Computed values

Formula  Space group  Case  observed  Theory  Remark  Result
MgAgZn2  Fm-3m  -  -  DFT (PBEsol)  without LO-TO splitting  maximum zone-center phonon frequency (no LO-TO splitting) 246 1/cm
TiSnS3Se  P3m1  -  -  r²SCAN+rVV10  doubtful: the gap is so narrow that the bands may be inverted  electron effective mass m* 0.67 m_0
zinc-blende SnGe  -  at a pressure of 1 GPa  -  DFT (PBEsol)  -  D(E) averaged from about 0.2 eV below to about 0.2 eV above E_F 0.037 states/eV per atom
Hf4Sn2SiGeO16  P-4m2  -  -  DFT (PBE)  -  computed E_g 3.42 eV
Sn4S2Se3Te3  P3m1  on the lattice of Pt4S2Se3Te3  -  r²SCAN+D3(BJ)  -  D(E) averaged from about 0.4 eV below to about 0.4 eV above E_F 0.270 states/eV per atom
wurtzite CdSe  P63mc  -  shear modulus 15.3 GPa, Young's modulus 50 GPa, C11 74.1 GPa (hexagonal, single crystal, constant electric field), C12 45.2 GPa, C13 39.3 GPa (at room temperature, on a single crystal)  revPBE+D3  -  Hill-averaged shear modulus G_H 10.70 GPa; polycrystalline Young's modulus (Hill) 29.99 GPa; second-order elastic constant C11 65.22 GPa; second-order elastic constant C12 46.60 GPa; second-order elastic constant C13 40.34 GPa
YIn3N4  Pmmm  -  -  DFT (PBEsol)  -  atomic volume 13.0 Å³ per atom
MoFe2Al  Fm-3m  -  -  DFT (PBE)  not the ground state  atomic volume 12.5 Å³ per atom